| Compound | Symmetry | Case | Functional | Remark | Result | observed |
|---|---|---|---|---|---|---|
| Pb$_4$Zn$_3$S$_7$ | R3m, rhombohedral | - | PET-OMat-S (machine-learned potential) | doubtful: it relaxed to a cell whose proportions differ from the given one's by over 8% | minimum optical phonon frequency ω$_{min}$ at the Γ point (imaginary modes negative) -40.81 cm⁻¹ | - |
| NiPd$_4$In | Cmmm, orthorhombic | under 6 GPa pressure | r2SCAN+rVV10 | - | net spin moment 0.2 μB per atom | - |
| PdSi$_2$ | Fm$\bar{3}$m, cubic | - | HSE06 | doubtful: it includes the strain energy of another functional's geometry | structural energy difference relative to the C2/m form -3.35 meV per atom | - |
| Cd$_2$PtSn | Cmc2$_1$, orthorhombic | - | TM | - | DOS within ~0.2 eV of E$_F$ 0.358 states/eV per atom | - |
| CdIn$_7$ | Fm$\bar{3}$m, cubic | - | r²SCAN | - | atomic volume 26 Å³ per atom | - |
| NpP | Fm$\bar{3}$m, cubic | - | r²SCAN | - | atomic volume 23 Å³ per atom | - |
| PtTe2 | P21/c | - | rev-vdW-DF2 | - | calculated energy band gap 0.0 eV | PtTe2 (layered 1T, P-3m1): band gap 0.5 eV (monolayer, scanning tunneling spectroscopy) |
| V3S4Se2 | P3m1 | - | LDA | - | net spin moment 0.3 μB per atom | - |
| LiAg2TaSe4 | I-4 | -4.5% uniaxial strain along [100], other dimensions held | HSE06 | - | calculated energy band gap 2.0 eV | - |
| Ti$_5$Ni$_3$Pd$_3$Al | Imm2, orthorhombic | under 3 GPa pressure | PET-OMat-S (machine-learned potential) | - | atomic volume 14 Å³ per atom | - |
| NaCl-type HgSe | - | I4/mmm symmetry prior to optimization | MS2 | - | DOS within ~0.2 eV of E$_F$ 0.491 states/eV per atom; mean magnitude of the group velocity on the Fermi surface 6.270 10⁵ m/s; ΔE relative to the B1 phase 0.00 meV per atom | - |
| AlNi$_2$Cu$_5$ | C2/m, monoclinic | under 15 GPa pressure | PET-OMAD-S (machine-learned potential) | - | atomic volume 10 Å³ per atom | - |